First-principles data

trirutile magnesium ditantalate, at 16 GPa | SevenNet-0 (machine-learned potential) | volume per atom 10.8 Å3/atom; vs experimental value: MgTa2O6 (P42/mnm) at ambient pressure: volume = 11.38 Å³/atom (diffraction)
LaBeSbO [No. 129] | MACE-MPA-0 (machine-learned potential) (remark: doubtful: the cell is unstable against strain in DFT) | arithmetic mean of the Voigt and Reuss shear moduli 23.19 GPa | isotropic Young's modulus in the Voigt–Reuss–Hill (VRH) scheme 63.18 GPa | c$_{11}$ 138.9 GPa | c$_{12}$ 46.63 GPa | c$_{13}$ 55.29 GPa | c$_{33}$ 101.6 GPa
zinc-blende carborundum, +1% biaxial strain in the (111) plane | GGA-PBEsol | lowest optical phonon frequency at Γ (imaginary shown as negative) 766.0 1/cm | ⟨ε$_{∞}$⟩ 7.122 | directionally averaged long-wavelength refractive index 2.669 | double refraction (n$_{e}$ − n$_{o}$) -0.017; vs experimental value: unstrained SiC (3C, F-43m): electronic permittivity = 6.38 (infrared transmission); unstrained SiC (6-layer polytype, P63mc): size of the birefringence = 0.043 (at 589 nm, Thibault's sodium-light value); unstrained SiC (cubic, F-43m): refractive index = 2.65 (at 589 nm)
barium sodium rhenium oxide (Ba$_{2}$NaReO$_{6}$) [No. 225] | GGA-PBEsol | volume per atom 14.0 Å3/atom; vs experimental value: volume = 14.18 Å³/atom (diffraction)
gallium aluminum arsenide (Ga$_{2}$AlAs$_{3}$) [No. 119], +2% uniaxial strain along [110] | SevenNet-l3i5+D3(BJ) (machine-learned potential) | volume per atom 23.1 Å3/atom
strontium manganese phosphide (SrMn$_{2}$P$_{2}$) [No. 164] | GGA-PBEsol | volume per atom 17.4 Å3/atom
gallium aluminum nitride (Ga$_{2}$AlN$_{3}$) [No. 156] | PBE+D3(BJ) | volume per atom 11.3 Å3/atom
Hf2N2O [Cm], +4.5% shear strain between [010] and [100] | GGA-PBEsol | computed E$_{g}$ 1.78 eV
lead zirconate titanate 50/50 [No. 123] | GGA-PBE | volume per atom 13.6 Å3/atom
InAlAsBi [No. 25], -2% biaxial strain in the (100) plane | PBEsol+D3 | E(ε) − E(0) 7.332 meV per atom | avg. in-plane stress (+ = tension) -1.923 GPa
Y-Cd compound YCd$_{3}$ [No. 225], at 3 GPa | LDA (VWN) | computed E$_{g}$ 0.00 eV
tin zinc sulfide (Sn$_{4}$ZnS$_{5}$) [No. 139], at 4.5 GPa | r2SCAN+rVV10 | volumetric strain -9.070 %
argutite (germanium(IV) oxide), -0.5% biaxial strain in the (001) plane | GGA-PBE | directional harmonic mean hole mass ⟨1/m$_{h}$*⟩⁻¹ 1.299 m_0
sodium antimony hexafluoride [No. 225] | GGA-PBEsol (remark: doubtful) | directional harmonic mean hole mass ⟨1/m$_{h}$*⟩⁻¹ 5.285 m_0
SbAuNiSn [P3m1] | PET-OMat-S (machine-learned potential) (remark: without LO-TO splitting) | highest optical phonon frequency at Γ 210 1/cm
graphane (CH) [No. 164] | SevenNet-0+D3(BJ) (machine-learned potential) | volume per atom 5.9 Å3/atom
rubidium niobium fluoride (RbNbF$_{3}$) [No. 221], at 16 GPa | GGA-PBE | length of lattice vector a 4.144 angstrom | ρ 5.491 g/cc | mean nearest-neighbour (NN) spacing 2.244 angstrom | smallest first-neighbour distance of fluorine 2.072 angstrom | longest F bond length in the first coordination shell 2.072 angstrom | volumetric strain -14.53 %
hexagonal InGaO$_{3}$ [No. 194] | GGA-PBEsol | ρ 6.671 g/cc | mean nearest-neighbour (NN) spacing 1.992 angstrom | length of lattice vector a 3.329 angstrom | unit-cell parameter c 12.06 angstrom | average distance from the Ga site to its 5 nearest neighbors 1.938 angstrom; vs experimental value: a = 3.31, c = 12.039 Å (diffraction)
barium indium oxide (Ba$_{3}$In$_{2}$O$_{6}$) [No. 139], -2.4% biaxial strain in the (100) plane, other dimensions held | GGA-PBEsol | E(ε) − E(0) 14.66 meV per atom | avg. in-plane stress (+ = tension) -5.741 GPa
AgMgAsS$_{3}$ [No. 9] | GGA-PBE | average distance from the Mg site to its 4 nearest neighbors 2.489 angstrom
MoTiS$_{2}$Te$_{2}$, two-dimensional crystal | GGA-PBEsol | mean nearest-neighbour (NN) spacing 2.486 angstrom | out-of-plane distance between the outermost atoms 3.402 angstrom | length of lattice vector a 3.311 angstrom | length of lattice vector b 5.971 angstrom | average distance from the Ti site to its 3 nearest neighbors 2.372 angstrom
Cd$_{2}$AsCl [No. 166], at 4 GPa | GGA-PBE | D(E) averaged from about 0.2 eV below to about 0.2 eV above E$_{F}$ 0.202 states/eV per atom | average electron speed at the Fermi level 6.030 10⁵ m/s
hafnium vanadium oxide (HfVO$_{4}$) [No. 18] | GGA-PBEsol | volume per atom 10.8 Å3/atom
caesium silver antimony iodide [No. 123], at 2 GPa | PBE+D3(BJ) | volume per atom 40.1 Å3/atom
platinum nickel germanide (PtNi$_{3}$Ge$_{4}$) [No. 6], +3% biaxial strain in the (001) plane | GGA-PBE | longest Ge bond length in the first coordination shell 2.954 angstrom | lattice strain Δd/d$_{0}$ of the (001) planes -3.389 %
Li-Hg compound Li$_{3}$Hg [No. 225] | MS2 | volume per atom 17.0 Å3/atom; vs experimental value: volume = 17.65 Å³/atom (diffraction)
lithium niobium oxide (LiNb$_{2}$O$_{5}$) [No. 62] | GGA-PBEsol (remark: doubtful: a missing or small moment may come from starting with too little spin, or none) | D(E) averaged from about 0.4 eV below to about 0.4 eV above E$_{F}$ 0.425 states/eV per atom
hafnium zirconium oxide (Hf$_{3}$ZrO$_{8}$) [No. 115] | HSE06@PBE | computed minimum vertical band gap 6.438 eV
europium gallium aluminum oxide (EuGa$_{2}$Al$_{2}$O$_{7}$) [No. 15] | PBE+U | length of lattice vector a 13.42 angstrom | length of lattice vector b 9.210 angstrom | unit-cell parameter c 5.685 angstrom | lattice angle β of the conventional cell 105.5 °
Na2OsSe4 [P-62m] | GGA-PBEsol (remark: doubtful: it includes the strain energy of another functional's geometry) | enthalpy of formation -0.33 eV per atom
Rh-Co compound RhCo$_{3}$ [No. 187] | GGA-PBEsol | volume per atom 11.4 Å3/atom
hafnium tungsten oxide (HfWO$_{5}$) [No. 8], -0.5% biaxial strain in the (100) plane | GGA-PBEsol | length of lattice vector a 13.27 angstrom | length of lattice vector b 3.816 angstrom | unit-cell parameter c 3.884 angstrom | ρ 7.473 g/cc | mean nearest-neighbour (NN) spacing 1.890 angstrom | smallest first-neighbour distance of tungsten 1.783 angstrom